formula; symmetry; system; theory; computed band gap [eV]; expt.
trigonal Ca₆Pt₂Au; P-31m, trigonal; -; r2SCAN meta-GGA; 0.0; -
rhombohedral LiMgH₃; R-3, rhombohedral; -; HSE06 hybrid DFT; 5.0; -
hexagonal Y₂IrGa₃; P6₃/mmc, hexagonal; (10-10)-oriented surface, 4.7 Å thick layer; r2SCAN meta-GGA; 0.0; -
L11-ordered AuCu; -; (11-20)-oriented surface, 12.7 Å thick layer; HSE06 hybrid DFT; 0.0; -
monoclinic KHgS; C2/m, monoclinic; (0 0 1)-oriented surface, 7.1 Å thick layer; PBE0@PBE; 2.5; -
CoPt; P4/nmm; (101) surface, 10.0 Å film; PBEsol+DMFT; 0.0; bulk CoPt (phase not stated): band gap 0 eV (metallic, no gap)
tetragonal BaSrW₂O₈; I-4m2, tetragonal; -; HISS+SOC; 7.0; -
orthorhombic ZrSb; Cmcm, orthorhombic; (0 1 0)-oriented surface, 15.6 Å thick layer; DFT (PBEsol); 0.0; -
cubic TaW₂Mo; Fm-3m, cubic; (1 1 0)-oriented surface, 4.5 Å thick layer; HSE06 hybrid DFT; 0.0; -
orthorhombic HfTiBi; Pnma, orthorhombic; (0 1 0)-oriented surface, 7.6 Å thick layer; DFT (PBEsol); 0.0; -
Nb5In2; C2/m; (001) surface, 14.7 Å film; HSE06 hybrid DFT; 0.0; -
monoclinic copper diphosphide; P2₁/c, monoclinic; -; PBEsol+D3(BJ); 0.8; band gap 1.55 eV (optical absorption edge at room temperature)
IrNiSn4; P4/mmm; (101) surface, 14.5 Å film; BEEF-vdW; 0.0; -
tetragonal ordered Mg₀.₂Zn₀.₈Rh; P4/mmm, tetragonal; -; HSE06 hybrid DFT; 0.0; -
tetragonal Nb₆WRh; I4/mmm, tetragonal; (1 0 0)-oriented surface, 9.1 Å thick layer; HSE12; 0.0; -
rhombohedral Zr₃NbC₂N₂; R-3m, rhombohedral; (11-20)-oriented surface, 4.8 Å thick layer; HSE06 hybrid DFT; 0.0; -